orthorhombic indium monosulfide (space group Pnnm), started as Pnnm | HSE06@PBE | calculated smallest direct gap: 2.262 eV; vs measured: smallest direct gap = 2.58 eV (orthorhombic, single crystal, 10 K, optical absorption)
NbSbBr (space group R3m) | PBE+D3(BJ) | volumetric mass density: 6.845 g/cm^3 | mean nearest-neighbour distance: 2.744 Å | lattice parameter along the a axis: 3.240 Å | unit cell dimension c: 23.57 Å | avg. NN distance at the Br site (3 neighbors): 2.632 Å
rutile SnO2 (space group P42/mnm), +3% biaxial strain in the (001) plane | MACE-MPA-0 (machine-learned potential) (remark: without LO-TO splitting) | ω$_{max}$(Γ): 660 cm-1; vs measured: unstrained SnO2 (rutile, P42/mnm): highest zone-centre phonon = 779.2 cm⁻¹ (powder, Raman)
TaNb2P3 (space group Fdd2) | BLYP (remark: doubtful: so small a gap may close between the k-points) | calculated E$_{g}$: 0.1 eV
La2Fe4Si3Sb (space group P4mm) | PBE | ΔH$_{f}$: -0.5 eV atom⁻¹
TiTaNbCo9 (space group P4mm), +0.8% biaxial strain in the (001) plane | PET-OMAD-S (machine-learned potential) | E$_{strained}$ − E$_{unstrained}$: 1.421 meV per atom | mean in-plane stress (negative in compression): 2.507 GPa
HfTi$_{2}$Ta$_{3}$N$_{6}$ (space group Pmm2) | MACE-MPA-0 (machine-learned potential) | ΔH$_{f}$: -1.4 eV atom⁻¹
InGa$_{2}$Al$_{2}$As$_{5}$ (space group Cm), -2% uniaxial strain along [010] | PBE | hole eff. mass (directional harmonic avg.): 0.102 mₑ | E$_{strained}$ − E$_{unstrained}$: 3.125 meV per atom | uniaxial normal stress (compression negative): -1.999 GPa